Simulation summary

MgAl3B8 [Pmmm]
functional: DFT (r2SCAN)
remark: doubtful
average DOS within approximately ±0.4 eV of the Fermi level: 0.094 states/eV per atom

Li2SbNbO6 [R-3]
functional: PBE+U
electron effective mass: 0.71 m₀

alpha-magnesium antimonide, +0.8% uniaxial deformation along [0001]
functional: DFT (PBEsol)
remark: doubtful: the k-points may have missed a band edge, or a crossing of bands
theoretical VBM–CBM gap: 0.21 eV
expt.: unstrained Mg3Sb2 (α, P-3m1): band gap 0.82 eV (298 K)

Eu2PdGa10 [I4/mmm]
functional: PBE+U
largest single-site spin moment (m_max): 6.730 μB

B4N3P [P-6m2]
functional: rev-vdW-DF2
atomic volume: 10.7 Å3/atom

Sn5Ge3 [Cm], Cm order with 75% unlike pairs
functional: DFT (r2SCAN)
ΔE_f: 0.06 eV atom⁻¹

Bi8Se3S [P3m1]
functional: DFT-LDA
ΔE_f: -0.19 eV atom⁻¹

Cs2SnCl3I3 [R3m]
functional: PW91
hole effective mass m_h* harmonically averaged over directions: 0.880 m₀

Cd7S2Se5 [Immm], Immm order with 48% unlike pairs
functional: RPBE
atomic volume: 23.8 Å3/atom

SrPbCd4O6 [Cmmm]
functional: r²SCAN+rVV10
remark: doubtful: it includes the strain energy of another functional's geometry
ΔE_f: -1.31 eV atom⁻¹

SnHgBi4Te8, 2D sheet
functional: HSE06@PBE
remark: doubtful
ionization potential: 5.52 eV

Ga2PN [P-4m2], ordered P-4m2 structure
functional: MACE-MPA-0 (machine-learned potential)
atomic volume: 16.1 Å3/atom

B2 VRu [Pm-3m]
functional: optB88-vdW
theoretical VBM–CBM gap: 0.00 eV
expt.: band gap 0 eV (CsCl type, a metal, no gap)

CdAl4O7 [C2/c], +1.2% uniaxial deformation along [100]
functional: rSCAN
atomic volume: 12.2 Å3/atom

CuFeF4 [Cmmm]
functional: DFT (PBE)
remark: doubtful: it includes the strain energy of another functional's geometry
ΔE_f: -1.79 eV atom⁻¹

NiCl2 (nickel chloride), 2D sheet, in-plane ε_xx = ε_yy = +2.4%
functional: PBE+U
EA: 4.67 eV

YNbAs2Cl2 [P-6m2]
functional: PBE+D3(BJ)
atomic volume: 21.1 Å3/atom

Sn2Zn2Se3Te [Pmmm]
functional: DFT (PBE)
volumetric mass density: 6.039 g/cm³
nearest-neighbor distance averaged over all atoms: 2.851 Å
a-axis length: 4.155 Å
b: 5.731 Å
c-axis lattice parameter: 8.461 Å
mean distance d_avg of the 6 nearest atoms from the Zn site: 2.934 Å

Mg2ZnPAs [P3m1]
functional: PET-OMAD-S (machine-learned potential)
atomic volume: 18.9 Å3/atom

InVTe4 [P2/m], (001) plane strained biaxially by +1.5%
functional: DFT-LDA
magnetic moment: 0.00 μB/atom

Ba2SnZrO6 [P4/mmm]
functional: PBE+D3(BJ)-ATM
remark: without LO-TO splitting
highest Γ-point phonon frequency: 697 cm⁻¹

InI (indium(I) iodide), 2D sheet, uniaxial ΔL/L_0 = -0.5% along the in-plane direction orthogonal to a shortest lattice vector
functional: DFT (PBE)
EA: 2.76 eV

ZrTa2B3 [P-3m1]
functional: MACE-MPA-0 (machine-learned potential)
lowest zone-center optical phonon frequency (negative if imaginary): 120.8 cm⁻¹

CdHg3Se2Te2 [Pm], (001) plane strained biaxially by -1.2%
functional: Stillinger-Weber (force field)
elastic strain energy: 2.190 meV/atom
⟨σ_∥⟩ (tension positive): -0.957 GPa

Ir3CuAl12 [Pmm2]
functional: PET-OMat-S (machine-learned potential)
ΔE_f: -0.48 eV atom⁻¹

InGaSSe [P-6m2], (0001) biaxial strain, ε_∥ = +2%, ε_⊥ = 0
functional: HSE06@PBE
theoretical VBM–CBM gap: 0.95 eV

La2SbO2 [I4/mmm]
functional: DFT (PBEsol)
ΔE_f: -2.77 eV atom⁻¹

Mo3Ir [Pm-3n], (110) plane strained biaxially by +0.75%
functional: PET-OMat-S (machine-learned potential)
elastic strain energy: 1.822 meV/atom
⟨σ_∥⟩ (tension positive): 2.490 GPa

BaMn6Ni3P5 [P6_3/mmc]
functional: DFT (PBE)
magnetic moment: 0.37 μB/atom

Pb3TiO5 [I4/mcm]
functional: DFT (PBEsol)
atomic volume: 15.3 Å3/atom

vacancy-ordered double perovskite cesium platinum iodide, (001) plane strained biaxially by -1.2%
functional: SevenNet-l3i5+D3(BJ) (machine-learned potential)
atomic volume: 40.3 Å3/atom
expt.: unstrained Cs2PtI6 (Fm-3m): volume 38.59 Å³/atom (diffraction)

Ba2TiSnO6 [Amm2], +0.8% uniaxial deformation along [100]
functional: DFT (PBEsol)
remark: without LO-TO splitting
highest Γ-point phonon frequency: 669 cm⁻¹